Calculated properties

1. DyPt₂AlSi in P4/nmm: DFT-PBE volume 17.9 Å³/atom
2. CeCr2Si2N in P4/mmm: DFT-PBE density 6.27 g/cm³, energy above competing phases 53 meV/atom, cohesive energy 5.18 eV/atom, states at Fermi level 0.83 per eV per atom
3. ThPt$_{2}$Cu in R-3m, rhombohedral: DFT-r2SCAN density 15.70 g/cm³, energy above competing phases 151 meV/atom, cohesive energy 6.14 eV/atom, states at Fermi level 0.49 per eV per atom
4. TaB$_{3}$ in C2/m, monoclinic: DFT-r2SCAN formation energy -0.47 eV/atom
5. MoNiSi in Cmcm, orthorhombic: DFT-r2SCAN formation energy -0.51 eV/atom
6. perovskite KCuF$_{3}$ in I4/mcm, tetragonal: DFT-r2SCAN largest atomic moment 0.73 μB, magnetisation 0.00 T, lead of parallel spins over the best other order -52 meV per magnetic atom [experiment: ordered moment = 0.49 μB (for Cu)]
7. layered LiRhO$_{2}$ in R-3m, rhombohedral: r2SCAN+rVV10 magnetic moment 0.00 μB/atom
8. RbN$_{3}$ in R-3m, rhombohedral: r2SCAN+rVV10 density 2.32 g/cm³, energy above competing phases 50 meV/atom, cohesive energy 3.99 eV/atom [experiment: RbN3 (tetragonal, I4/mcm): density = 2.79 g/cm³ (298 K)]
9. Sr3CoO5 in R3m: r2SCAN+U volume 15.3 Å³/atom
10. CrCu$_{2}$ZnGa$_{2}$ in P4/mmm, tetragonal: DFT-r2SCAN bulk modulus 113 GPa
11. KRh$_{2}$ZnP in P4/nmm, tetragonal: DFT-r2SCAN density 5.09 g/cm³, energy above competing phases -17 meV/atom, cohesive energy 3.95 eV/atom, states at Fermi level 0.22 per eV per atom
12. LiBaMgAuAs$_{2}$ in C2/m, monoclinic: DFT-PBE formation energy -0.79 eV/atom